{"formula": "Cs3KRb2Cl3Br3", "sg": "Cmm2", "case": "+3.6% biaxial strain in the (010) plane, other dimensions held", "xc": "HSE06@PBE", "calculated smallest direct gap [eV]": 5.131}
{"formula": "CdHgS2", "sg": "P3m1", "xc": "GGA-PBE", "calculated smallest direct gap [eV]": 0.267}
{"formula": "SiO₂", "sg": "P1, no. 1", "case": "biaxially strained by +1% in the (001) plane, cell otherwise fixed", "lab value": "unstrained SiO2 (P42/mnm): optical gap 8.75 eV (single crystal, 290 K, optical absorption threshold)", "xc": "HSE06@PBE", "calculated smallest direct gap [eV]": 7.417}
{"formula": "PbSrHfZrO₆", "sg": "F-43m, no. 216", "xc": "HSE06@PBE", "calculated smallest direct gap [eV]": 4.696}
{"formula": "AgScF₄", "sg": "R-3m, no. 166", "xc": "HSE", "calculated smallest direct gap [eV]": 4.569}
{"formula": "ordered Hf₀.₅Zr₀.₅SSe", "case": "2D form, +2% in-plane biaxial strain", "xc": "GGA-PBE", "calculated smallest direct gap [eV]": 1.047}
{"formula": "NiPS₃", "sg": "C2/m, no. 12", "lab value": "band gap 1.6 eV", "xc": "GGA-PBE", "calculated smallest direct gap [eV]": 0.920}
{"formula": "cubic double perovskite Rb₂AgSbBr₆", "xc": "HSE06@PBE", "calculated smallest direct gap [eV]": 2.716}
{"formula": "cubic ZrO₂", "lab value": "ZrO2 (monoclinic, P21/c): smallest direct gap 5.3 eV (electron energy loss spectroscopy)", "xc": "HSE06@PBE", "calculated smallest direct gap [eV]": 5.730}
{"formula": "SnSi₂O₆", "sg": "C2, no. 5", "case": "under biaxial strain of -0.75% in the (001) plane", "xc": "HSE06@PBE", "calculated smallest direct gap [eV]": 5.438}
{"formula": "2H-SnS₂", "sg": "P-3m1, no. 164", "lab value": "smallest direct gap 2.88 eV (CdI2 type, single crystal, forbidden direct transitions, optical absorption)", "xc": "r2SCAN+D3(BJ)", "calculated smallest direct gap [eV]": 2.264}
{"formula": "Ge₃N₄", "sg": "P31c, no. 159", "case": "+3.6% [0001] uniaxial strain, lateral dimensions fixed", "xc": "HSE06@PBE", "calculated smallest direct gap [eV]": 3.465}
{"formula": "ScIn2AlN4", "sg": "P3m1", "xc": "GGA-PBEsol", "calculated smallest direct gap [eV]": 0.947}
{"formula": "rock-salt RbH", "sg": "Fm-3m, no. 225", "lab value": "optical gap 4.91 eV (at an unstated temperature, by optical transmission)", "xc": "GGA-PBE", "calculated smallest direct gap [eV]": 2.919}
{"formula": "ordered Ba₀.₅Ca₀.₅TiO₃", "sg": "Fm-3m, no. 225", "case": "with the lattice vectors of BaSrTi₂O₆", "xc": "HSE", "calculated smallest direct gap [eV]": 3.161}
{"formula": "ordered In₀.₅Al₀.₂₅Ga₀.₂₅S₀.₂₅Se₀.₇₅", "sg": "P3m1, no. 156", "case": "uniaxial strain ε = -0.8% along [1-100]", "xc": "HSE06@PBE", "calculated smallest direct gap [eV]": 1.384}
{"formula": "ordered Sn₀.₅Si₀.₅O₂", "sg": "I-4, no. 82", "xc": "HSE06@PBE", "calculated smallest direct gap [eV]": 5.357}
{"formula": "Cu2O", "sg": "Pn-3m", "case": "+1.5% biaxial strain in the (001) plane", "lab value": "unstrained Cu2O (Pn-3m): band gap 2.1 eV (298 K)", "xc": "PBE0", "calculated smallest direct gap [eV]": 2.783}
{"formula": "tetragonal WO₃", "sg": "P4/nmm, no. 129", "case": "pressure: 8 GPa", "lab value": "WO3 (P21/c) at ambient pressure: smallest direct gap 3.5 eV (direct optical gap, photoelectrochemical)", "xc": "GGA-PBE", "calculated smallest direct gap [eV]": 0.510}
{"formula": "CaPbSn₂O₆", "sg": "P4/mmm, no. 123", "xc": "r²SCAN", "calculated smallest direct gap [eV]": 3.335}
{"formula": "SnPI", "sg": "Cm", "xc": "HSE06@PBE", "calculated smallest direct gap [eV]": 1.076}
{"formula": "akimotoite (MgSiO₃)", "lab value": "MgSiO3 (enstatite, Pbca): band gap 8.8 eV (300 K, normal-incidence specular reflectance)", "xc": "GGA-PBEsol", "calculated smallest direct gap [eV]": 6.139}
{"formula": "ordered Mg₀.₂Zn₀.₈O", "sg": "I-4m2, no. 119", "case": "uniaxial strain ε = -0.75% along [001]", "lab value": "Mg0.2Zn0.8O (alloy, Fm-3m): smallest direct gap 4.73 eV (film, abstract says band gap)", "xc": "r²SCAN", "calculated smallest direct gap [eV]": 1.556}
{"formula": "c-Na₃SbS₄", "xc": "HSE06@PBE", "calculated smallest direct gap [eV]": 3.131}
{"formula": "ordered Ge₁.₅Si₁.₅N₄", "sg": "Pm, no. 6", "xc": "PBEsol+D3(BJ)", "calculated smallest direct gap [eV]": 3.422}
{"formula": "ScInSe2Te", "case": "sheet", "xc": "HSE", "calculated smallest direct gap [eV]": 1.519}
{"formula": "Si2N2O", "sg": "Cmc21", "xc": "GW (G0W0 from PBE)", "calculated smallest direct gap [eV]": 7.064}
{"formula": "AlB₅P₆", "sg": "P-62m, no. 189", "case": "pressure: 2 GPa", "xc": "HSE06@PBE", "calculated smallest direct gap [eV]": 0.903}
{"formula": "ordered Al₀.₅In₀.₅N", "sg": "P3m1, no. 156", "lab value": "Al0.5In0.5N (alloy, wurtzite, P63mc): optical gap 2.56 eV (film, sputtered on sapphire, degenerate n-type 10^20-10^21 cm-3, Burstein-Moss shifted)", "xc": "MS2", "calculated smallest direct gap [eV]": 0.943}
{"formula": "LaSc₂S₄I", "sg": "P4/mmm, no. 123", "case": "uniaxial strain ε = -1% along [100]", "xc": "HSE03", "calculated smallest direct gap [eV]": 1.327}
{"formula": "CsPbFBr₂", "sg": "P4/mmm, no. 123", "xc": "PBE0", "calculated smallest direct gap [eV]": 3.110}
{"formula": "ordered Mg₀.₅Zn₀.₅O", "sg": "R3m, no. 160", "case": "under biaxial strain of -1.6% in the (0001) plane", "lab value": "Mg0.5Zn0.5O (alloy, P63mc): band gap 4.5 eV (film)", "xc": "GGA-PBEsol", "calculated smallest direct gap [eV]": 1.572}